First-principles data

When tetragonal La2BiAs (P4/mmm) (P = 0.5 GPa) is calculated with DFT-HSE06, the calculated band gap is 0.00 eV. We ran BLYP on MgZrCu4 (F-43m) and found that its calculated band gap is 0.00 eV. When trigonal HgZn5Se4Te2 (P31m) is calculated with r2SCANh, the calculated band gap is 1.48 eV. We ran HISS on Ni5PdGe3 (Amm2) (remark: doubtful: it relaxed to a cell whose proportions differ from the given one's by over 8%) and found that its calculated band gap is 0.00 eV. We ran DFT-HSE06 on trigonal ordered Mg0.25Cd0.75Se0.75Te0.25 (P3m1) and found that its calculated band gap is 1.23 eV. We ran DFT-PBEsol on Ba2ZnAsBi (P21/m) (-3% biaxial strain in the (010) plane, other dimensions held) (remark: doubtful: the gap is so narrow that the bands may be crossed or inverted) and found that its calculated band gap is 0.02 eV. We ran r2SCAN-L on monoclinic BaSrCu3O5 (Pm) and found that its calculated band gap is 0.00 eV. When cubic PtRh3Al4 (Im-3m) is calculated with HISS, the calculated band gap is 0.00 eV. We ran SCAN+rVV10 on hexagonal TaNi7 (P-6m2) and found that its calculated band gap is 0.00 eV. We ran DFT-HSE06 on trigonal HfMoS3Te (P3m1) (keeping the HfZrS3Te lattice) and found that its calculated band gap is 0.00 eV. When tetragonal AgCuHgHfS4 (I-4) is calculated with DFT-HSE06, the calculated band gap is 1.62 eV. We ran evGW@r2SCAN on Ga2BN3 (Imm2) (at 7.5 GPa) and found that its calculated band gap is 4.42 eV. When orthorhombic Ir2AgPt3Ni2Al8 (Amm2) is calculated with DFT-HSE06, the calculated band gap is 0.00 eV. When orthorhombic PdNiCuSn (Pmmm) (shear strain of +2.4% between the [001] and [010] directions) is calculated with r2SCAN-L, the calculated band gap is 0.00 eV. When vacancy-ordered double perovskite cesium hexabromoplatinate(IV) (Fm-3m) is calculated with M06-HF, the calculated band gap is 7.06 eV. Measurements on it find an optical gap of 1.88 eV (powder). When Hg5STe4 (Imm2) (+3% biaxial strain in the (010) plane) is calculated with DFT-HSE06, the calculated band gap is 0.00 eV.